Computed values

formula	symmetry	method	volume [Å^3/atom]	experiment
orthorhombic Na2MgInF7	#62	DFT-r2SCAN	12.6	volume = 13.16 Å³/atom (diffraction)
KLiPaSe3	Cmcm	r2SCAN+rVV10	27.4	-
orthorhombic Ni2Mn3O8	#31	r2SCAN+U	10.0	-
tetragonal Ra3CaF8	#139	DFT-r2SCAN	19.4	-
orthorhombic MnRh5B2	#71	DFT-r2SCAN	12.3	-
tetragonal Tb2Ni5C3	#127	DFT-r2SCAN	12.7	-
YMn4Am3O12	Pm	r2SCAN+U	11.8	-
cubic Ba2DySbO6	#225	DFT-r2SCAN	15.0	volume = 14.98 Å³/atom (diffraction)
monoclinic RbAcPtO3	#12	DFT-r2SCAN	18.0	-
MgGa6	P4/nbm	DFT-r2SCAN	18.7	-
rhombohedral TlCeIn2Br6	#146	r2SCAN+U	40.0	-
tetragonal RbCuBr3	#139	r2SCAN+rVV10	27.8	-
Sr3Pd3Ga8	C2/m	DFT-r2SCAN	19.8	-
C10H14S2	C2/c	r2SCAN+rVV10	9.6	-
HfMoSn	I4mm	DFT-r2SCAN	19.2	-
C10H10Cl2N2S2Zn	C2/c	r2SCAN+rVV10	12.0	-
tetragonal VCrPd6	#123	DFT-r2SCAN	14.7	-
triclinic C13H17BrCl2N2OPtS	#2	r2SCAN+rVV10	10.9	-
tetragonal NpOF4	#87	r2SCAN+rVV10	14.4	-
monoclinic Rb8Ni3O8	#12	r2SCAN+U	23.1	-
orthorhombic PtGe2	#64	DFT-r2SCAN	17.5	PtGe2 (Pnnm): volume = 17.39 Å³/atom (diffraction)
LaScPd2Ga2	P-3m1	DFT-r2SCAN	20.1	-
monoclinic K3NaAu2As2	#6	r2SCAN+rVV10	27.2	-
half-Heusler LiMgBi	-	r2SCAN+rVV10	25.6	-
trigonal Mg4Rh2Ag3	#164	DFT-r2SCAN	16.3	-
orthorhombic TaW2MoB4	#25	DFT-r2SCAN	10.5	-
monoclinic NbSeI3	#15	r2SCAN+rVV10	33.8	-
triclinic Li2MgFeF6	#1	r2SCAN+U	10.3	-
monoclinic KSn(C2O4)F	#14	r2SCAN+rVV10	14.3	volume = 15.36 Å³/atom (273 K, diffraction)
tetragonal Na2BaCeF8	#119	DFT-r2SCAN	15.4	-
orthorhombic CsSiBO4	#33	DFT-r2SCAN	13.4	-
SrCaPd2Sn4	Amm2	DFT-r2SCAN	24.3	-